Formula & Symmetry & Case & Method & Remark & Result & lab value \\
\hline
orthorhombic cesium platinum sulfide Cs$_{2}$PtS$_{2}$ & Immm & - & PET-OMAD-S (machine-learned potential) & without LO-TO splitting & highest zone-center phonon 340 cm⁻¹ & - \\
cubic Rb$_{3}$OI & Pm$\bar{3}$m & - & PET-MAD-S 1.6 (machine-learned potential) & - & volume 34.6 Å³ per atom & - \\
cubic ruthenium palladium silicide RuPdSi & F$\bar{4}$3m & - & HSE06 & - & density of states within about 0.2 eV of the Fermi level 0.570 states/eV per atom; mean Fermi velocity 6.300 10⁵ m/s & - \\
triclinic ordered BaGaAlSe$_{1.5}$S$_{2.5}$ & P1 & - & PBEsol & - & volume 26.1 Å³ per atom & - \\
K3H3BrCl2I3 & P1 & - & PBEsol & - & formation energy -1.06 eV per atom & - \\
tetragonal CuAl$_{2}$AsSe$_{2}$ & I$\bar{4}$m2 & - & r2SCAN & - & lowest optical phonon at the zone centre (negative if imaginary) 66.27 cm⁻¹ & - \\
EuIrGe2 & R-3m & - & PBEsol & doubtful: differences from other cells or methods may come from unequal k-meshes, smearings or other settings & elastic constant C44 58.44 GPa & - \\
monoclinic Zr$_{3}$Ir$_{6}$Fe$_{2}$Co intermetallic & C2/m & - & BEEF-vdW & - & magnetic moment 0.35 μB per atom & - \\
Mg4ZnO5 & I4/m & - & MACE-MPA-0 (machine-learned potential) & - & volume 9.7 Å³ per atom & - \\
trigonal calcium aluminum carbide CaAl$_{2}$C$_{2}$ & P$\bar{3}$m1 & - & MN12-SX & - & theoretical smallest direct gap 2.821 eV & - \\
trigonal barium iridium palladium oxide BaIrPdO$_{6}$ & P312 & -2.4% biaxial strain parallel to (0001), zero out-of-plane strain & MS1 & - & largest spin moment on one atom 1.403 μB; energy relative to the unstrained cell 16.49 meV/atom; mean in-plane stress, positive in tension -6.945 GPa & - \\
tetragonal ordered HfTaSe$_{0.75}$S$_{0.25}$ & I4mm & - & HSE06+D3(BJ) & - & theoretical band gap 0.00 eV & - \\
monoclinic YLu$_{2}$F$_{3}$Br$_{6}$ & C2/m & under uniaxial strain of +1% in the [001] direction, other dimensions fixed & CAM-B3LYP+SOC & - & theoretical smallest direct gap 8.082 eV & - \\
cubic NbRhNi$_{4}$ intermetallic & F$\bar{4}$3m & - & HISS & - & density of states within about 0.4 eV of the Fermi level 0.582 states/eV per atom & - \\
hexagonal YZrCu$_{2}$In$_{2}$ intermetallic & P$\bar{6}$m2 & - & optB88-vdW & - & volume 20.5 Å³ per atom & - \\
monoclinic CsGeF$_{3}$ & P2$_{1}$/m & - & r2SCAN & - & highest zone-centre vibration of the computed cell 563.9 cm⁻¹ & - \\
monoclinic La$_{3}$Bi$_{6}$SbAs$_{2}$ & C2/m & biaxially strained by +0.5% in the (010) plane & PET-OMat-S (machine-learned potential) & doubtful: it relaxed to a cell whose proportions differ from the given one's by over 8% & volume 30.1 Å³ per atom & - \\
tetragonal Cs$_{3}$ScF$_{6}$ (cesium hexafluoroscandate) & I4/m & - & PBEsol & - & mean electronic relative permittivity 2.374; long-wavelength refractive index (mean over directions) 1.541; birefringence (extraordinary less ordinary index) 0.014 & - \\
HfRhPtIn & I-4m2 & - & r2SCAN & - & resistivity from phonons at 300 K (in the basal plane) 39.46 μΩ cm; resistivity from phonons at 300 K (along c) 20.22 μΩ cm; electron-phonon coupling constant λ 0.133; electrons' mean free path at 300 K 16.58 nm & - \\
tetragonal BaHgIn$_{3}$ intermetallic & I$\bar{4}$m2 & - & HSE06 & - & theoretical band gap 0.00 eV & - \\
trigonal Sn$_{2}$PtS$_{4}$Se$_{2}$ & P3m1 & - & r2SCAN+D3(BJ) & - & volume 22.5 Å³ per atom & - \\
SrCaI4 & P2/m & -1% biaxial strain in the (100) plane & SevenNet-0+D3(BJ) (machine-learned potential) & - & volume 41.1 Å³ per atom & - \\
cubic CdO (cadmium(II) oxide) & F$\bar{4}$3m & at p = 9 GPa & PET-OMat-S (machine-learned potential) & - & volume 15.8 Å³ per atom & CdO (Fm-3m) at ambient pressure: volume 12.95 Å³/atom (diffraction) \\
NaSrP & F-43m & - & PBEsol & - & electron effective mass 0.21 electron masses & - \\